As measured, BaIrO3 (9R, C2/m) has a saturation moment per atom of 0.006 μB (single crystal, weak ferromagnetism, approximate, below Tc). Within SCAN, BaIrO3 in Pm-3m (remark: in its own antiferromagnetic order) is found to have a magnetic moment of 0.0 Bohr magnetons per atom.
When Ca3Fe2Si3O12 (Ia-3d) is measured, the volume is 10.97 Å³/atom (293 K, diffraction). Within B3LYP, andradite garnet Ca3Fe2Si3O12 is found to have a volume per atom of 11 Å³/atom.
When Mg3(BO3)2 (Pnnm) is measured, the refractive index is 1.6537 (orthorhombic, at 589 nm, middle principal value). kotoite-type Mg3(BO3)2 was studied in HSEsol (remark: of the electrons alone, at long wavelengths), where its n equals 1.65 and its n_max − n_min equals 0.0195.
As measured, As2O5 (P212121) has a = 4.626, b = 8.45, c = 8.646 Å (diffraction, on the paper's own axes). Within revPBE+D3, As2O5 in P212121 is found to have a lattice constant a of 4.693 Å, a b-axis length of 8.472 Å and a length of lattice vector c of 8.773 Å.
In the lab, Ni2MnSn (Fm-3m) shows a = 6.046 Å (X-ray diffraction at room temperature). Within AM05, Heusler Ni2MnSn is found to have a lattice constant a of 5.956 Å.
Within r2SCAN+rVV10, A15 V3Ir is found to have an energy required to separate the solid into free neutral atoms of 6.16 eV atom⁻¹.
Measurements on ScN (Fm-3m) find a formation enthalpy of -284.5 kJ/mol (single crystal, 298 K). rock-salt ScN in Fm-3m was studied in PBE+D3, where its formation enthalpy equals -2.1 eV atom⁻¹.
Experiment gives CuWO4 (P-1) an ordered moment of 0.67 μB (triclinic cuproscheelite, for Cu). triclinic CuWO4 in P-1 was studied in PBE+U, where its local spin moment on Cu equals 0.57 μ_B.
As measured, ZrO2 (P21/c) has a shear modulus of 97 GPa (baddeleyite), a Young's modulus of 245 GPa (monoclinic) and a Poisson's ratio of 0.3 (monoclinic, ceramic). Within vdW-DF-cx, monoclinic ZrO2 in P21/c is found to have an isotropic shear modulus of 91.6 GPa, an effective isotropic Young modulus Y of 231 GPa, an effective isotropic Poisson ratio of 0.260, an elastic tensor component C11 of 286 GPa, an elastic tensor component C12 of 159 GPa and an elastic tensor component C13 of 74.0 GPa.
Within r2SCAN0, beta-NaFeO2 is found to have a computed Eg^dir of 6.02 eV.
In experiments on Sr3Ga3TaSi2O14 (P321), the volume is 13.15 Å³/atom (diffraction). langasite-type Sr3Ga3TaSi2O14 was studied in HSEsol, where its volume per atom equals 13 Å³/atom.
As measured, Bi2S3 (Pnma) has a formation enthalpy of -143.1 kJ/mol (orthorhombic, 298 K). Within HSE06, bismuthinite (Bi2S3) is found to have a formation enthalpy of -0.3 eV atom⁻¹.
Measurements on TiS3 (P21/m) find a highest zone-centre phonon of 556 cm⁻¹ (monoclinic, 300 K, Raman spectroscopy). titanium sulfide (TiS3) in P21/m was studied in BEEF-vdW (remark: without LO-TO splitting), where its ω_max(Γ) equals 558 cm⁻¹.
Measurements on CuInTe2 (I-42d) find a = 6.179, c = 12.36 Å (tetragonal). CuInTe2 in I-42d was studied in r2SCAN+D4, where its lattice constant a equals 6.207 Å and its length of lattice vector c equals 12.432 Å.
Experiment gives Ni3TeO6 (R3) a formation enthalpy of -1265 kJ/mol (powder, 298 K, transpiration vapour pressure). Within PBE0, Ni3TeO6 in R3 is found to have a formation enthalpy of -1.3 eV atom⁻¹.
Within BEEF-vdW, rock-salt MgS in Fm-3m is found to have an elastic tensor component C33 of 137 GPa, an elastic tensor component C44 of 57.1 GPa and an elastic tensor component C66 of 57.1 GPa.
As measured, Hg3AsS4Br (P63mc) has a = 7.437, c = 9.347 Å (single crystal, 293 K, single-crystal X-ray diffraction). Hg3AsS4Br in P63mc was studied in r2SCAN-L, where its lattice constant a equals 7.548 Å and its length of lattice vector c equals 9.576 Å.
beryllium carbide (Be2C) in Fm-3m was studied in vdW-DF3-opt2, where its computed band gap Eg equals 1.2 eV.
In experiments on CuInSe2 (I-42d), a = 5.78, c = 11.6 Å (chalcopyrite). Within revTPSS, chalcopyrite CuInSe2 in I-42d is found to have a lattice constant a of 5.797 Å and a length of lattice vector c of 11.677 Å.
In experiments on K2O (Fm-3m), a = 6.436 Å (anti-fluorite, 298 K). antifluorite K2O in Fm-3m was studied in optB88-vdW, where its lattice constant a equals 6.369 Å.
Within r2SCAN, Cs2Ba3(P2O7)2 in P212121 is found to have a formation enthalpy of -2.8 eV atom⁻¹.
hexagonal LuMnO3 in P63cm was studied in revPBE, where its elastic tensor component C33 equals 307 GPa, its elastic tensor component C44 equals 91.1 GPa and its elastic tensor component C66 equals 53.3 GPa.
Experimentally, K2Hg(CN)4 (Fd-3m) has a volume of 23.61 Å³/atom (diffraction). Within LDA, cyanospinel K2Hg(CN)4 is found to have a volume per atom of 22 Å³/atom.
A15 V3Sn in Pm-3n was studied in revPBE+D3, where its magnetic moment equals 0.0 Bohr magnetons per atom.
In the lab, Mg(OH)2 (P-3m1) shows a refractive index of 1.57 (brucite, at 589 nm, single listed value) and a size of the birefringence of 0.021 (brucite). Within HSE06, brucite (Mg(OH)2) (remark: of the electrons alone, at long wavelengths) is found to have a n of 1.55 and a n_max − n_min of 0.00914.
rock-salt CrN was studied in LAK, where its computed Eg^dir equals 1.05 eV.
When CeRu4Sb12 (Im-3) is measured, the bulk modulus is 96.6 GPa (filled skutterudite, single crystal, 4.2 K, ultrasonic phase comparison). Within RPBE, skutterudite CeRu4Sb12 is found to have a bulk modulus B0 of 88 GPa.
When NaB15 (Imma) is measured, the volume is 7.92 Å³/atom (diffraction). NaB15 in Imma was studied in PBE, where its volume per atom equals 8 Å³/atom.
In experiments on AlAs (F-43m), the zone-centre LO phonon is 402 cm⁻¹ (zincblende). zinc-blende AlAs in F-43m was studied in revPBE+D3, where its frequency of the highest optical mode at Γ with LO–TO splitting equals 403 cm⁻¹ and its wavenumber of the LO mode at the zone centre equals 403 cm⁻¹.
In experiments on Ba2YCu3O7 (Pmmm), the volume is 13.33 Å³/atom (diffraction). Within vdW-DF2, YBCO (Ba2YCu3O7) is found to have a volume per atom of 15 Å³/atom.
Within PBE+D3, strontium gold silicide (SrAuSi3) in I4mm is found to have a volume per atom of 19 Å³/atom.
Experimentally, ZnMoO4 (P-1) has a formation enthalpy of -1139.7 kJ/mol. zinc molybdenum oxide (ZnMoO4) in P-1 was studied in HSE06+D3 (remark: D3 may have made this false), where its formation enthalpy equals -1.8 eV atom⁻¹.